[MS2] AlAs4Ga3 (space group Pmm2, No. 25), (100)-plane biaxial strain: -2%: calculated lowest direct band-gap energy E_dir = 1.230 eV [lab value: Ga0.75Al0.25As (alloy, F-43m): band gap = 1.81 eV (film, 300 K, direct, reflectivity)]
[GLLB-SC] AlN5Sc4 (space group I4/m, No. 87), +1.5% axial strain along [001] at fixed cross-section: calculated lowest direct band-gap energy E_dir = 2.494 eV
[HSEsol] BaSrTiO4 (space group I4mm): calculated lowest direct band-gap energy E_dir = 3.513 eV
[HSE06@PBE] Ca2LaTaO6 (space group Pmm2), at 2 GPa: calculated lowest direct band-gap energy E_dir = 3.967 eV
[PBE] InGaAl2P4 (space group P-42m), -3.6% uniaxial strain along [001], other dimensions held: calculated lowest direct band-gap energy E_dir = 1.702 eV
[PBE0@PBE] O3SiZn (space group C2/m, No. 12), +3% axial strain along [010] at fixed cross-section: calculated lowest direct band-gap energy E_dir = 5.227 eV
[WC] Mn2S4Sn (space group Cmmm, No. 65), (001)-plane biaxial strain: +2.4% (remark: doubtful: the gap is so narrow that the bands may be crossed or inverted): calculated lowest direct band-gap energy E_dir = 0.528 eV
[PBE] NaNbSe2 (space group P63/mmc), +2.4% biaxial strain in the (0001) plane, other dimensions held: calculated lowest direct band-gap energy E_dir = 1.096 eV
[GW (G0W0 from PBE)] rock-salt CsCl (space group Fm-3m), +1% biaxial strain in the (001) plane: calculated lowest direct band-gap energy E_dir = 7.588 eV [lab value: unstrained CsCl (Pm-3m): band gap = 8.3 eV]
[r²SCAN] CdO2Sn (space group P4mm, No. 99): calculated lowest direct band-gap energy E_dir = 1.316 eV
[mBJ] BIn3N4 (space group Pm, No. 6): calculated lowest direct band-gap energy E_dir = 1.082 eV
[vdW-DF-cx] Ge5Si3Sn2 (space group Imm2, No. 44): calculated lowest direct band-gap energy E_dir = 0.209 eV
[HSE06@PBE] Mg2N4SiSn (space group I-4, No. 82), under uniaxial strain of -0.75% in the [100] direction: calculated lowest direct band-gap energy E_dir = 3.817 eV
[PBE+D3(BJ)] CdI2-type HfS2, (0001)-plane biaxial strain: +1.6%: calculated lowest direct band-gap energy E_dir = 1.767 eV
[MS2] MgZnO2 (space group P3m1): calculated lowest direct band-gap energy E_dir = 1.594 eV [lab value: MgZnO2 (alloy, P63mc): band gap = 4.5 eV (film)]
[PBE] Mg2SSe (space group P4/mmm, No. 123), +1.5% axial strain along [110] at fixed cross-section: calculated lowest direct band-gap energy E_dir = 2.132 eV